compound & space group & experimental value & functional & calculated band gap [eV] \\
\hline
Li16Mn6SeO23 & Cm & - & r2SCAN+U & 2.5 \\
Gd2SiO & R-3m & - & r²SCAN & 0.0 \\
SrRh2B2 & Fddd & - & r²SCAN & 0.0 \\
KN2 & I4/mmm & - & r²SCAN & 0.0 \\
KBeP & P2_13 & - & HSE06 & 2.1 \\
LiGeBO4 & I-4 & - & HSE06 & 6.8 \\
bromide of Millon's base (Hg2NBr) & - & - & HSE06 & 2.1 \\
MgBe2Nb2S6 & Pm & - & r²SCAN & 1.1 \\
BiCdO2I & P2_1/m & BiCdO2I (alloy, I4/mmm): band gap = 2.52 eV (nanostructure, optical absorption edge) & HSE06 & 3.0 \\
KMnMoF6 & F-43m & - & r²SCAN & 3.1 \\
Li2CO3 & P6_3/mcm & Li2CO3 (C2/c): optical gap = 7.5 eV (roughly, between 7.1 and 7.6 eV by the onset's assumed shape, at 295 K, by reflection electron energy loss spectroscopy) & HSE06 & 5.8 \\
KLiOs2O6 & R3 & - & r²SCAN & 0.1 \\